Simulation summary

## B2 CoFe, (111)-plane biaxial strain: -2%
EAM (force field) results
lowest optical-branch frequency at the BZ center (negative for an imaginary mode): 276.5 cm⁻¹

## Ga2AlP2As [P-3m1], at 3 GPa
optPBE-vdW results
density of electronic states g(E) within roughly 0.2 eV on either side of the Fermi level: 0.435 states/eV per atom

## ordered Al0.5Ga0.5N [P-4m2], superlattice with a 3 + 3 repeat
PET-OMat-S (machine-learned potential) results
orientation-averaged phonon thermal conductivity at 300 K: 89.16 W/m-K
phonon thermal conductivity κph in the plane normal to c at 300 K: 106.7 W/m-K
c-axis κ_lat at 300 K: 54.14 W/m-K
mean κ_lat of the monoisotopic crystal at T = 300 K: 96.76 W/m-K

## wurtzite-stannite Cu2GeHgS4 [Pmn21]
PET-OMAD-S (machine-learned potential) results
volume per atom: 19.4 Å³ per atom
lab value: Cu2GeHgS4 (I-42m): volume = 19.84 Å³/atom (diffraction)

## AuLaS3 [P21/m]
r2SCAN results
calculated band gap: 1.20 eV

## CN2Re9 [P-62m]
vdW-DF3-opt2 results
volume per atom: 12.3 Å³ per atom

## Ag2Cl6InNa [R3], biaxially strained by -4.5% in the (0001) plane, cell otherwise fixed
PBEsol results
static relative permittivity: 7.7

## B2InSSc4 [P-6m2]
HSE06 results
density of electronic states g(E) within roughly 0.2 eV on either side of the Fermi level: 0.455 states/eV per atom

## C5Si3 [Amm2]
PBEsol results
lowest optical-branch frequency at the BZ center (negative for an imaginary mode): 89.78 cm⁻¹

## CdMg2S2Se [Cmc21]
PET-OMAD-S (machine-learned potential) results
bulk modulus K: 54 GPa

## GeHf2N [P63/mmc], (0001)-plane biaxial strain: +2.4%
SevenNet-l3i5 (machine-learned potential) results
lowest optical-branch frequency at the BZ center (negative for an imaginary mode): 51.89 cm⁻¹

## Ir2VZn [P4/mmm]
PBEsol results
single-crystal elastic constant C13: 216.6 GPa
single-crystal elastic constant C33: 290.5 GPa
single-crystal elastic constant C44: 138.3 GPa
isotropically averaged Drude plasma energy: 6.979 eV
intraband plasma frequency ωp (E ∥ ab): 7.002 eV
unscreened plasma frequency along c: 6.931 eV